DFT results

formula & symmetry & case & functional & remark & result & experimental value \\
\hline
ordered AlSb₀.₅As₀.₅ & #115 & - & PBE0@PBE & - & computed energy band gap 1.88 eV & - \\
C & #227 & (1 1 0) surface, H-capped slab of thickness 18.9 Å & vdW-DF-cx & - & ionisation energy 3.08 eV & - \\
ScInGaAlO₆ & #146 & - & PW91 & doubtful: it includes the strain energy of another functional's geometry & mixing enthalpy with respect to R3 In₂GaAlO₆ and R3 Sc₂GaAlO₆ 2.808 meV atom⁻¹ & - \\
AsP & - & isolated sheet & DFT (LDA) & - & electron affinity (EA) 4.07 eV & - \\
ordered BiSbSe₁.₅Te₀.₅S & #6 & - & PET-MAD-S 1.6+D3(BJ) (machine-learned potential) & - & highest Γ-point phonon frequency of the simulation cell 235.9 1/cm; mixing enthalpy with respect to Pm Bi₂Sb₂Se₃Te₃ and Pm Bi₂Sb₂Se₃S₃ 0.656 meV atom⁻¹ & - \\
ordered InSb₀.₂₅P₀.₇₅ & #215 & - & r²SCAN0 & - & computed energy band gap 1.46 eV & - \\
4H-SnS₂ & - & isolated sheet, 2-layer & CHGNet 0.3.0+D3(BJ) (machine-learned potential) & - & cleavage energy E_cl 0.37 J/m2 & - \\
In₃PAs₂ & #44 & (0 1 0) surface, 19.0 Å slab & WC & doubtful: it includes the strain energy of another functional's geometry & surface energy σ 0.51 J/m2 & - \\
ordered Sn₀.₅Ge₀.₅S₀.₅Se₀.₅ & #6 & neutral S-on-Se antisite (next to 2 Ge and 1 Sn), simulation box of 32 atoms & r²SCAN+rVV10 & - & mean outward NN displacement Δr around the defect -0.080 angstrom; maximum host-atom displacement 0.090 angstrom & - \\
ZrSiC₂ & #160 & - & DFT-PBE & - & volume 13.4 Å^3/atom & - \\
Sn2S2TeSe & P3m1 & neutral Se vacancy (site 2 of 2), 36-atom cell & DFT (LDA) & - & DOS within ~0.4 eV of E_F 0.296 states/eV per atom & - \\
Pt3Ge & C2/m & (010) surface, 11.7 Å film & PET-MAD-S 1.6 (machine-learned potential) & - & surface energy σ 1.82 J/m2 & - \\
ordered Hg₀.₁₂₅Zn₀.₈₇₅S₀.₇₅Se₀.₂₅ & #8 & neutral Zn-on-S antisite (site 5 of 6), 32-atom simulation cell, with respect to the elemental phases & r²SCAN+SOC & doubtful: it includes the strain energy of another functional's geometry & energy of formation 4.78 eV & - \\
ordered Ba₀.₅Sr₀.₅TiO₃ & #123 & neutral vacancy on the Ti sublattice, simulation box of 30 atoms & DFT-PBE & - & net spin magnetisation per cell 4 μB; maximum spin magnetic moment on a single atom 0.538 μB & - \\
RhCo & R-3m & (11-20) surface, 6.6 Å film & DFT-PBE & - & magnetic moment per atom 1.36 μ_B/atom & - \\
Ga₂Al₂SiO₈ & #12 & (0 0 1) surface, 7.5 Å slab & MACE-MPA-0+D3(BJ) (machine-learned potential) & - & surface energy σ 1.57 J/m2 & - \\
ordered GaAs₀.₄Sb₀.₆ & - & (100)-oriented slab, ≈8-Å-thick layer, film plane {110} in the underlying cubic frame & r²SCAN+rVV10 & - & computed energy band gap 0.96 eV & - \\
CuCrSe₂ (copper chromium selenide) & #160 & neutral vacancy on the Cr sublattice, 28-atom simulation cell, with respect to the elemental phases & PET-OMat-S (machine-learned potential) & - & energy of formation 1.51 eV & - \\
SrGa₂ intermetallic & #191 & neutral interstitial O atom, simulation box of 24 atoms & DFT-PBE & - & DOS within ~0.4 eV of E_F 0.396 states/eV per atom & - \\
NbPS & Immm & (001) surface, 5.9 Å film & DFT-PBEsol & - & computed energy band gap 0.00 eV & bulk NbPS (Immm): band gap 0 eV (a metal, no gap) \\
ordered Cd₀.₆Hg₀.₂Zn₀.₂Te & #8 & (0 1 0) surface, 4.5 Å slab & DFT-PBE & - & electron affinity (EA) 3.10 eV & - \\
TiNbN₂ (titanium niobium nitride) & #187 & - & MACE-MPA-0 (machine-learned potential) & - & elastic constant C44 152.3 GPa; isotropic Poisson ratio (VRH) 0.247; isotropic aggregate V_P 8.717 km/s; transverse sound velocity v_t of the polycrystalline aggregate 5.055 km/s; θ_D from the mean sound velocity 771.1 K & - \\
CsRbPt₃S₄ (cesium rubidium platinum sulfide) & #42 & - & HSE06@PBE & - & computed smallest direct gap 2.688 eV & - \\
ordered Hf₀.₄Ti₀.₆N & #166 & Zr at the Ti position (site 1 of 2), Zr doping level: 16.7% & DFT-PBEsol & - & DOS within ~0.4 eV of E_F 0.354 states/eV per atom & - \\
TlAs (thallium arsenide) & #216 & (1 1 0) surface, 13.5 Å slab & DFT-PBE & - & work function Φ 4.61 eV & - \\
2H-SiC & #186 & (101̄0) surface, H-capped slab of thickness 8.0 Å & PBEsol+D3 & - & electron affinity (EA) 2.14 eV & - \\
B19 MoPt & - & (1 0 0) surface, 4.5 Å slab & DFT-PBEsol & - & work function Φ 4.86 eV & - \\
rutile MgF₂ & #136 & S at the F position, substitution level 1/16 & DFT (r2SCAN) & - & computed largest energy gap near the Fermi level 3.682 eV; computed E_LUMO − E_HOMO 1.527 eV & undoped MgF2 (P42/mnm): optical gap 11.8 eV (single crystal) \\
Y₂AlSi₂ (yttrium aluminum silicide) & #12 & - & DFT (r2SCAN) & - & DOS within ~0.4 eV of E_F 0.396 states/eV per atom & - \\
GaAl₂Sb₃ (gallium aluminum antimonide) & #156 & neutral Ga-on-Sb antisite (next to 1 Al and 3 Ga), simulation box of 24 atoms & mBJ & - & computed largest energy gap near the Fermi level 0.755 eV; computed E_LUMO − E_HOMO 0.000 eV & - \\
ordered W₀.₅Mo₀.₅Si₂ & #65 & - & SevenNet-l3i5 (machine-learned potential) & - & polycrystalline shear modulus in the Voigt-Reuss-Hill approximation 99.25 GPa; E_Hill 257.9 GPa; isotropic Poisson ratio (VRH) 0.299; isotropic aggregate V_P 6.594 km/s; transverse sound velocity v_t of the polycrystalline aggregate 3.530 km/s; θ_D from the mean sound velocity 491.4 K & - \\
NiAs-type CrSb & P63/mmc & - & DFT-PBE & - & a-axis lattice constant 4.017 angstrom; c-axis length 5.864 angstrom; density ρ 7.043 g/cc; mean nearest-neighbour distance 2.744 angstrom; min. internuclear distance 2.744 angstrom & a = 4.11, c = 5.44 Å (NiAs type), density 7.11 g/cm³ \\